First-principles data

Compound & Symmetry & System & Theory & Remark & Result & experiment \\
\hline
B$_4$Fe$_2$Ta & Immm & - & DFT-PBE & - & net magnetization 0.29 μB per atom & - \\
Al$_2$GaInN$_4$ & P3m1 & - & DFT-PBE & - & a-axis length 3.251 Å; lattice parameter c 10.66 Å; crystal density 5.010 g cm⁻³; average distance from each atom to its closest neighbor 1.943 Å & - \\
zinc blende tin carbide & - & - & MS2 & - & computed band gap E$_g$ 0.71 eV & - \\
Se$_3$TeW$_2$ & P3m1 & - & WC & - & computed minimum direct band gap 0.964 eV & - \\
half-Heusler CoSbZr & - & - & DFT (r2SCAN) & without LO-TO splitting & highest optical phonon frequency at Γ 235 cm-1 & - \\
C$_2$HfW$_3$ & P6$_3$/mmc & +2% biaxial strain in the (0001) plane & DFT-PBEsol & - & strain along the (0001) plane normal -1.896 % & - \\
Se$_4$SnTa & P2/m & +4.5% uniaxial strain along [001] & DFT (LDA) & - & volume per atom 24.3 Å³ per atom & - \\
CuSnO2 & P4mm & -1.5% uniaxial strain along [100] & PBE+D3(BJ) & - & volume per atom 15.0 Å³ per atom & - \\
CaSrTi2O6 & P4/mmm & - & GLLB-SC & doubtful & hole effective mass m$_h$* harmonically averaged over directions 1.403 m₀ & - \\
rhombohedral LaAlO3 & R-3c & +2% biaxial strain in the (0001) plane & PET-OMat-S+D3(BJ) (machine-learned potential) & - & volume per atom 11.2 Å³ per atom & unstrained LaAlO3 (R-3c): volume = 10.85 Å³/atom (diffraction) \\
GeSnO4 & Cmmm & - & DFT-PBEsol & - & crystal density 6.546 g cm⁻³; average distance from each atom to its closest neighbor 1.929 Å; a-axis length 6.451 Å; b 6.562 Å; lattice parameter c 3.060 Å; mean distance between the germanium site and the 6 closest atoms 1.924 Å & - \\
thallium bismuth sulfide & P$\bar{6}$m2 & - & DFT (r2SCAN) & - & formation energy from the elements -0.17 eV/atom & - \\